According to r²SCAN, ZnCuBa₂ (P6₃/mmc) has a bulk modulus of 15 GPa. According to r²SCAN, Hf₇BaAsO₁₆ (P1) has a modulus of rigidity of 73 GPa and a modulus of elasticity of 192 GPa. According to r2SCAN+U, an O interstitial in TaFeSr₂O₆ (P2₁/c) has a single-atom oxygen binding energy in the host of -1.32 eV, a relaxation volume of one O interstitial of 8.2 Å3, a Δμ_tot of the cell upon incorporation of a single O atom of 0.00 Bohr magnetons and a magnitude of ΔV on incorporation of one O atom of 8.23 Å3. According to r2SCAN+rVV10, against HSE06's band edges, an interstitial Co atom in HgAg₂SiTeS₃ (Cm) has a donor level below the CBM of 0.40 eV and an energy separation between the deepest defect level and the nearest band edge of 0.40 eV. At the r2SCAN+U level, an interstitial Cl atom in CoLa₈BaSi₆O₂₆ (P3) (remark: with the framework broken) shows a single-atom chlorine binding energy in the host of -0.74 eV. At the r²SCAN level, K2ZnSb(SH)S3 (P-1) shows a modulus of rigidity of 13 GPa and a modulus of elasticity of 32 GPa. According to r²SCAN, Hf4SnN3 (P63/mmc) has a ρ_calc of 12.89 g/cc, an E_hull (compound itself excluded from the hull) of 54 meV atom⁻¹, an atomization energy per atom of 6.87 eV/atom and a DOS at the Fermi level of 0.32 per eV per atom. At the r²SCAN level, a (0001) slab of WFeN₂ (P6₃/mmc) shows a γ_surf of 2.19 J/m². At the r2SCAN+rVV10 level, a (100) slab of BaTe₂ (I4/mcm) shows a γ_surf of 0.55 J/m². At the r2SCAN+rVV10 level, beta-Ca2SiO4 (P21/c) shows an average volume per atom of 12.1 Å3/atom. Experiment gives it a volume of 12.24 Å³/atom (diffraction). According to r²SCAN, the (110) surface of Hg27OS26 (F-43m) has a γ_surf of 0.24 J/m². At the r2SCAN+rVV10 level, IrInO₄ (P2/c) shows a formation enthalpy of -1.21 eV/atom.